Formula	Space group	Theory	Average volume per atom [A^3/atom]	observed
Os<sub>2</sub>Si<sub>3</sub>	#60	rVV10	14.6	volume = 13.74 Å³/atom (diffraction)